Calculations on BaHgTe in P4/nmm with r²SCAN+rVV10 yield an atomic volume of 36.9 Å^3/atom. With r²SCAN+rVV10, we obtain for monoclinic YBi<sub>6</sub>SbS<sub>12</sub> in P2<sub>1</sub>/m an atomic volume of 24.4 Å^3/atom. Calculations on trigonal Sc<sub>2</sub>MoO<sub>6</sub> in P321 with r²SCAN yield an atomic volume of 11.6 Å^3/atom. With HSEsol, we obtain for trigonal BeZrN<sub>2</sub> in P3m1 an atomic volume of 10.4 Å^3/atom. With r²SCAN+rVV10, we obtain for Cd3InSbTe3 in R3m an atomic volume of 34.8 Å^3/atom. Calculations on Pr2ThS5 in Pnma with r²SCAN+rVV10 yield an atomic volume of 23.7 Å^3/atom. With r²SCAN, we obtain for tetragonal MoC in P4<sub>2</sub>mc an atomic volume of 10.3 Å^3/atom. Calculations on cubic CaHfN<sub>2</sub> in Fd-3m with r²SCAN yield an atomic volume of 12.9 Å^3/atom. With r²SCAN, we obtain for tetragonal La<sub>2</sub>Sc<sub>2</sub>Sn<sub>2</sub>O in I4/mmm an atomic volume of 24.4 Å^3/atom. With r²SCAN+rVV10, we obtain for Ba5BeB2N6 in P4/mmm an atomic volume of 19.5 Å^3/atom. With GGA-PBEsol, we obtain for Sc17Zr18Re in C2 an atomic volume of 22.4 Å^3/atom. With r²SCAN+rVV10, we obtain for monoclinic Mg<sub>2</sub>SnSiN<sub>4</sub> in Pc an atomic volume of 12.1 Å^3/atom. With r²SCAN+rVV10, we obtain for EuGe15SiTe31 in P1 an atomic volume of 33.4 Å^3/atom. Calculations on hexagonal Ba<sub>2</sub>TaF<sub>9</sub> in P-62m with r²SCAN yield an atomic volume of 13.9 Å^3/atom. Calculations on hexagonal MoRu<sub>3</sub> in P6<sub>3</sub>/mmc with r²SCAN yield an atomic volume of 14.0 Å^3/atom. With r²SCAN, we obtain for tetragonal LaAuO in P4/nmm an atomic volume of 20.7 Å^3/atom. Calculations on cubic ZrMnNi<sub>4</sub> in F-43m with r²SCAN yield an atomic volume of 12.8 Å^3/atom. With r²SCAN+rVV10, we obtain for triclinic (As<sub>2</sub>H<sub>4</sub>)(H<sub>2</sub>S)<sub>6</sub>(As<sub>4</sub>S<sub>4</sub>)<sub>4</sub> in P-1 an atomic volume of 21.1 Å^3/atom. Experiment gives Th3N4 (R-3m) a volume of 16.94 Å³/atom (diffraction). With r²SCAN+rVV10, we obtain for rhombohedral Th<sub>3</sub>N<sub>4</sub> in R-3m an atomic volume of 16.8 Å^3/atom. Calculations on trigonal TeS in P3<sub>2</sub>21 with HSE06+D3 yield an atomic volume of 26.4 Å^3/atom. Calculations on monoclinic Sr<sub>2</sub>Ca<sub>3</sub>LaCu<sub>2</sub>Zn<sub>4</sub>Si<sub>6</sub> in C2/m with r²SCAN yield an atomic volume of 21.7 Å^3/atom. Calculations on CaPdSn2O6 in Cmmm with r²SCAN+rVV10 yield an atomic volume of 12.5 Å^3/atom. Calculations on Cs2BaTa2O7 in I4/mmm with r²SCAN+rVV10 yield an atomic volume of 16.2 Å^3/atom. Calculations on orthorhombic TaS<sub>2</sub>Cl<sub>2</sub> in Fddd with r²SCAN yield an atomic volume of 21.8 Å^3/atom. Calculations on Sr2Si3O8 in P21/c with HSE yield an atomic volume of 14.4 Å^3/atom. Calculations on CsSc4B4O2N in R3m with r²SCAN yield an atomic volume of 12.2 Å^3/atom. Calculations on Sc2Pt3Bi in P4/mmm with r²SCAN yield an atomic volume of 19.1 Å^3/atom. When HgMoO4 (C2/c) is measured, the volume is 13.58 Å³/atom (diffraction). Calculations on HgMoO4 in C2/c with r²SCAN+D4 yield an atomic volume of 13.6 Å^3/atom. Calculations on half-Heusler TaCoSn in F-43m with GGA-PBEsol yield an atomic volume of 17.0 Å^3/atom. With r²SCAN, we obtain for tetragonal Co<sub>3</sub>Ru<sub>3</sub>In<sub>2</sub>Al<sub>4</sub> in P4/mmm an atomic volume of 13.6 Å^3/atom. With r²SCAN+rVV10, we obtain for trigonal KHf<sub>2</sub>As<sub>3</sub> in P-3m1 an atomic volume of 23.5 Å^3/atom. With r²SCAN+rVV10, we obtain for orthorhombic Ta<sub>4</sub>Se<sub>9</sub> in Cmcm an atomic volume of 23.1 Å^3/atom.